r2SCAN predicts that ferberite (FeWO4) in P2/c has a mean atomic volume of 11.0 Å³ per atom. Measurements on it find a volume of 11.26 Å³/atom (diffraction).
r2SCAN gives V3Ru2Rh4Ga3 in P-3m1, no. 164 a mean atomic volume of 13.5 Å³ per atom.
r²SCAN+rVV10 predicts that lead dihydroxide in Cmc21, no. 36 has a mean atomic volume of 12.1 Å³ per atom.
r2SCAN gives Ni2GaSi3 in P-4m2, no. 115 a mean atomic volume of 13.3 Å³ per atom.
r²SCAN+U gives orthorhombic YFeO3 in Pnma a mean atomic volume of 11.3 Å³ per atom. Experimentally, it has a volume of 11.19 Å³/atom (diffraction).
r2SCAN predicts that LuSc2Pt4In in R3m has a mean atomic volume of 18.2 Å³ per atom.
PBE predicts that CeAgSb2 in P4/nmm, no. 129 has a mean atomic volume of 25.6 Å³ per atom. Experiment gives CeAgSb2 (P4/nmm) a volume of 25.53 Å³/atom (diffraction).
PBE gives Cs2BaI4 in Pbam (no spin) a mean atomic volume of 58.1 Å³ per atom.
r²SCANh predicts that AgBSeS in I212121, no. 24 has a mean atomic volume of 17.5 Å³ per atom.
r²SCAN+U gives Li7VF9 in Cm, no. 8 a mean atomic volume of 9.0 Å³ per atom.
r2SCAN gives Ba2AuO3Br in Cmcm, no. 63 a mean atomic volume of 23.0 Å³ per atom.
HSEsol predicts that CsNaBiF7 in R3m has a mean atomic volume of 16.9 Å³ per atom.
r²SCAN+rVV10 predicts that SrCdHf2O6 in Imm2 has a mean atomic volume of 13.0 Å³ per atom.
r²SCAN+rVV10 predicts that Be2ScAlSi2O8(OH)2 in Pc, no. 7 (spin polarization neglected) has a mean atomic volume of 9.1 Å³ per atom.
r2SCAN gives ε-vanadium oxyphosphate in Cc, no. 9 a mean atomic volume of 11.7 Å³ per atom. In the lab, VO(PO4) (Pnma) shows a volume of 11.87 Å³/atom (diffraction).
r²SCAN+U gives Sr2CrOsO6 in Pmma, no. 51 a mean atomic volume of 11.9 Å³ per atom.
r2SCAN gives LiNi3Fe2O8 in R-3m, no. 166 a mean atomic volume of 9.6 Å³ per atom.
r2SCAN gives RbTaF6 in Fm-3m a mean atomic volume of 26.3 Å³ per atom.
r²SCAN+U predicts that MgV5O6 in R-3m, no. 166 has a mean atomic volume of 9.9 Å³ per atom.
r²SCAN+U predicts that V4OF6 in P4/mmm, no. 123 has a mean atomic volume of 12.4 Å³ per atom.
HSE06 gives boron phosphate in Pc, no. 7 a mean atomic volume of 10.6 Å³ per atom. In experiments on BPO4 (P3121), the volume is 9.48 Å³/atom (diffraction).
r²SCAN+U gives KLi3U4O12 in Im-3 a mean atomic volume of 13.4 Å³ per atom.
PBE predicts that Pu3Ru2Ag in P4/mmm has a mean atomic volume of 21.0 Å³ per atom.
r²SCAN+U predicts that CoNb2O6 in C2/c has a mean atomic volume of 11.8 Å³ per atom. Measurements on CoNb2O6 (Pbcn) find a volume of 11.32 Å³/atom (diffraction).
r2SCAN gives LiAl2RuO6 in R3 a mean atomic volume of 9.2 Å³ per atom.
r2SCAN predicts that Pd2ClF3 in P-1, no. 2 has a mean atomic volume of 17.6 Å³ per atom.
PBE gives Ba2SmBiO6 in C2/m, no. 12 a mean atomic volume of 16.8 Å³ per atom.
r2SCAN predicts that Ca2C3 in I4/mmm has a mean atomic volume of 14.9 Å³ per atom.
r²SCAN+rVV10 gives SrYb2(PO4)2 in R-3m, no. 166 a mean atomic volume of 11.8 Å³ per atom.
r²SCAN+U gives MnRuO4 in P21/c, no. 14 a mean atomic volume of 9.9 Å³ per atom.
HSE06 gives ordered Rb0.25K0.75Cl in Pm-3m, no. 221 a mean atomic volume of 33.3 Å³ per atom.
r²SCAN+rVV10 gives Cs2Zn3TeS3 in C2, no. 5 a mean atomic volume of 27.6 Å³ per atom.